Simulation summary

As1 Ga3 In2 P4 in #8 | DFT-r2SCAN | cell volume per atom 23 A^3/atom
Cd2 La1 Pt1 in #63 | DFT-PBEsol | cell volume per atom 23 A^3/atom
As2 B1 Ga2 P1 in #44 | DFT-PBEsol | cell volume per atom 18 A^3/atom
C4 Si1 in #160 | MEAM (force field) | cell volume per atom 7 A^3/atom
Ag1 Cu3 Mo2 Ni2 in #99 | PET-OMat-S (machine-learned potential) | cell volume per atom 13 A^3/atom
fcc Ru | EAM (force field) | cell volume per atom 14 A^3/atom; vs measured: Ru (P63/mmc): volume 13.57 Å³/atom (diffraction)
Bi1 K1 Se2 in #127 | MS1 | cell volume per atom 31 A^3/atom; vs measured: Bi1 K1 Se2 (R-3m): volume 30.22 Å³/atom (298 K, diffraction)
Ni2AuSn4 in R-3m | optPBE-vdW | cell volume per atom 21 A^3/atom
Ba1 Cr1 O4 in #88, P = 5 GPa | DFT-PBEsol | cell volume per atom 14 A^3/atom; vs measured: Ba1 Cr1 O4 (Pnma) at ambient pressure: volume 15.38 Å³/atom (diffraction)
Al1 Co1 Ru1 Ti1 in #47 | DFT-r2SCAN | cell volume per atom 13 A^3/atom
Co1 Mn1 Ni1 V1 in #47 | DFT-r2SCAN (remark: doubtful: it relaxed to a cell whose proportions differ from the given one's by over 8%) | cell volume per atom 12 A^3/atom
VCrFe in P4/nmm | MACE-MPA-0 (machine-learned potential) | cell volume per atom 12 A^3/atom
S2 Sc3 Si1 in #71, (001) biaxial strain, ε = -1% | DFT-r2SCAN | cell volume per atom 18 A^3/atom
LiY2RuO6 in P21/c | MACE-MPA-0 (machine-learned potential) | cell volume per atom 12 A^3/atom
MgB2Te4 in I4/m | SevenNet-l3i5 (machine-learned potential) | cell volume per atom 28 A^3/atom
Fe2CoPt3 in P2/m | EAM (force field) | cell volume per atom 13 A^3/atom
Li1 Se1 in #194 | DFT-r2SCAN | cell volume per atom 19 A^3/atom
Au2 Co1 Ni1 Sn8 in #47 | DFT-PBEsol | cell volume per atom 22 A^3/atom
Cu2 O4 Zn1 in #88, (001) biaxial strain, ε = -2.4% | PET-MAD-S 1.6 (machine-learned potential) | cell volume per atom 9 A^3/atom
Sn3Ge2Si7 in P3m1 | GFN1-xTB (tight binding) | cell volume per atom 25 A^3/atom
Ti₂AlN MAX phase, (112̄0) biaxial strain, ε = -0.75% | MACE-MPA-0 (machine-learned potential) | cell volume per atom 13 A^3/atom
Br3 Cl1 Cs2 Ge1 in #71, (001) biaxial strain, ε = -2% | DFT-PBEsol | cell volume per atom 35 A^3/atom
N6 S1 Sb4 in #58 | DFT-PBEsol | cell volume per atom 21 A^3/atom
Al4 Co1 Ta2 in #8 | HSE12s | cell volume per atom 16 A^3/atom